orthorhombic Ca7Ge6 (space group Pnma, no. 62)
functional: r²SCAN
shortest Ge–Ge distance: 2.51 Å
minimum calcium–germanium bond distance d_min: 2.94 Å

orthorhombic Ta5Ru6Cu (space group Immm, no. 71)
functional: r²SCAN
interband ε_2 averaged over 800–2500 nm: 41

monoclinic strontium carbonate (space group P21/m, no. 11)
functional: r²SCAN
conduction-band density-of-states effective mass: 2.7 m_0
300 K effective density of conduction-band states N_C: 1.1e+20 per cm³
spacing of the two lowest CBs: 0.52 eV
effective mass of a hole (m*_h): 2.1 m_0
density of states effective mass of holes: 2.8 m_0
N_v at 300 K: 1.2e+20 per cm³

monoclinic SrHfTe3 (space group C2/m, no. 12)
functional: r²SCAN+rVV10
modulus of elasticity in shear: 17.3 GPa
elastic modulus (E): 42.8 GPa
Poisson's coefficient ν: 0.24
theoretical density: 5.92 g/cm3
inverse volume compressibility: 25.3 GPa
A^U: 0.97

Sc6AgC3 (space group P21/m)
functional: r²SCAN
E_form: -0.51 eV atom⁻¹

tetragonal V2FeNi9 (space group P4/mmm, no. 123)
functional: r²SCAN
E_form: -0.15 eV atom⁻¹

LaPd4ZnAl2 (space group R-3m)
functional: r²SCAN
imaginary part of the interband dielectric function at 3 eV: 6.8
imaginary part of the interband dielectric function at 5 eV: 6.1

CsTlUCl6 (space group P-31c)
functional: r²SCAN+U
N_v at 300 K: 5.5e+20 per cm³
separation of the two highest valence bands in the VBM spin channel: 0.00 eV
energy distance to the opposite-spin VBM: 1.11 eV

La2PdAl3 (space group R-3m)
functional: r²SCAN
Drude plasma frequency: 4.19 eV
√⟨v_F²⟩: 5.22 ×10⁵ m/s
resistivity–mean free path product (ρλ): 15.7 ×10⁻¹⁶ Ω m²
lowest plasma frequency ω_p: 4.01 eV
maximum plasma frequency: 4.53 eV
electrical resistivity times electron mean free path (ρ·λ) for transport along the best axis: 13.4 ×10⁻¹⁶ Ω m²

BeAs2 (space group C2/c)
functional: r²SCAN
As 4s electron count per atom (filled states): 1.4
DOS-weighted average of E − E_VBM over occupied As 4s states: -11.34 eV
As 4p electron count per atom (filled states): 3.3
DOS-weighted average of E − E_VBM over occupied As 4p states: -3.54 eV

triclinic C11H17Br2N3Zn (space group P-1, no. 2)
functional: r²SCAN+rVV10 shifted to the HSE06 gap
refractive index (589 nm, 37° from c): 1.66
index of refraction at 589 nm along a principal axis tilted 9° from a: 1.81
refractive index at 589 nm in a direction 32° from the b axis: 1.91

triclinic C12H18CdN10O10P2 (space group P-1, no. 2)
functional: r²SCAN+rVV10
avg. Bader vol. (Cd): 14.7 Å³
avg. Bader vol. (C): 9.4 Å³
avg. Bader vol. (P): 2.9 Å³
avg. Bader vol. (O): 17.6 Å³
avg. Bader vol. (N): 13.6 Å³
avg. Bader vol. (H): 3.4 Å³

tetragonal barium chromate (space group I41/a, no. 88)
functional: r²SCAN
E_form: -2.56 eV atom⁻¹
observed: BaCrO4 (Pnma): formation enthalpy -342.2 kcal/mol (298 K)

monoclinic Ba2MgAg2 (space group C2/m, no. 12)
functional: r²SCAN
elastic constant C11: 25.8 GPa
elastic constant C12: 22.5 GPa
elastic constant C13: 17.9 GPa
elastic constant C22: 40.4 GPa
elastic constant C23: 18.9 GPa
elastic constant C33: 37.6 GPa

Au8Sb (space group I4/mmm)
functional: r²SCAN
real part of the relative permittivity at 633 nm: -17
imaginary part of the dielectric function at 633 nm: 13

monoclinic LaEu2TaO6 (space group C2/m, no. 12)
functional: r²SCAN
m_h* along c: 45 m_0

C25H20Cl4O8S4Si (space group I-4)
functional: r²SCAN+rVV10
average H Bader charge: 0.07 e
average Si Bader charge: 3.00 e
average C Bader charge: 0.16 e
average O Bader charge: -1.15 e
average S Bader charge: 0.31 e
average Cl Bader charge: -0.14 e

rhombohedral Mn2Co4GaGe (space group R-3m, no. 166)
functional: r²SCAN
magnetic moment: 1.16 μB per atom

VWCr2 (space group Fm-3m)
functional: r²SCAN
volume: 13.2 A^3/atom

rhombohedral SbAs3 (space group R3m, no. 160)
functional: r²SCAN+rVV10
reflectance at 450 nm: 61 %
reflectance at 550 nm: 58 %
reflectance at 633 nm: 58 %
reflectance at 650 nm: 58 %

orthorhombic AgScTe2O8 (space group Cmmm, no. 65)
functional: r²SCAN
interband transition threshold: 0.79 eV
solar absorptance α_s (opaque): 82 %
T_vis of a 10 nm film: 80 %
width of the hyperbolic region: 0.00 eV
interband ε_2 averaged over 800–2500 nm: 2.1

tetragonal Sc5Pt2As (space group I4/mcm, no. 140)
functional: r²SCAN
σ_abs/V for a small spherical nanoparticle in water at λ = 400–700 nm: 18 μm²/μm³
σ_abs/V for a small spherical nanoparticle in water at λ = 700–1350 nm: 6.0 μm²/μm³

C12H6Br2Cu2FeN8 (space group C2/c)
functional: r²SCAN+rVV10
principal component of the electric field gradient at the copper site: -6.49 ×10²¹ V/m²
electric field gradient asymmetry η at the copper nucleus: 0.61
Cu quadrupolar coupling magnitude: 34.5 MHz
highest Cu NQR frequency: 18.3 MHz
principal component of the electric field gradient at the iron site: -3.19 ×10²¹ V/m²
electric field gradient asymmetry η at the iron nucleus: 0.74

hexagonal Ta2Co3Ge (space group P63/mmc, no. 194)
functional: r²SCAN
Ta 5d electron count per atom (filled states): 4.1
barycentre of the filled part of the Ta 5d band referenced to the Fermi energy: -2.76 eV
Co 3d electron count per atom (filled states): 7.9
barycentre of the filled part of the Co 3d band referenced to the Fermi energy: -2.19 eV
Ge 4s electron count per atom (filled states): 1.3
barycentre of the filled part of the Ge 4s band referenced to the Fermi energy: -10.30 eV

CoGaGe (space group P4/nmm)
functional: r²SCAN
minimum cobalt–germanium bond distance d_min: 2.44 Å
minimum gallium–germanium bond distance d_min: 2.49 Å

monoclinic MnAu3In (space group P21/m, no. 11)
functional: r²SCAN
E_form: -0.21 eV atom⁻¹

trigonal SrIr2As2 (space group P3221, no. 154)
functional: HSE
calculated band gap: 0.47 eV

WMoS4 (space group Cmm2)
functional: HSE
calculated E_g (direct): 2.18 eV
calculated energy gap including spin-orbit interaction: 1.49 eV
calculated smallest direct gap including spin–orbit coupling (SOC): 1.99 eV
observed: WMoS4 (alloy, P63/mmc): smallest direct gap 1.85 eV (photoluminescence), band gap 1.4 eV (photoluminescence at ambient conditions)

monoclinic SrPt(SO4)2 (space group C2/m, no. 12)
functional: r²SCAN
volume: 14.5 A^3/atom

C10H26O6P2Sn (space group P-1)
functional: r²SCAN+rVV10 shifted to the HSE06 gap
direct-transition absorption onset at α = 1 × 10⁴ cm⁻¹: 6.99 eV
calculated offset of the absorption onset above the band gap: 0.12 eV
direct-transition absorption onset at α = 10 × 10⁴ cm⁻¹: 7.04 eV
α at 589 nm (direct transitions only): 0.00 per μm
maximum theoretical PV efficiency for a 0.5-micrometer-thick absorber (direct absorption only): 0.0 %

Na3WO4Cl (space group P4/nmm)
functional: GW (G0W0 from r²SCAN)
calculated band gap: 7.71 eV

Ra3Hf2O7 (space group I4/mmm)
functional: r²SCAN shifted to the HSE06 gap
ordinary index n_o at 589 nm (E ⊥ c): 2.03
n_c(589 nm): 2.05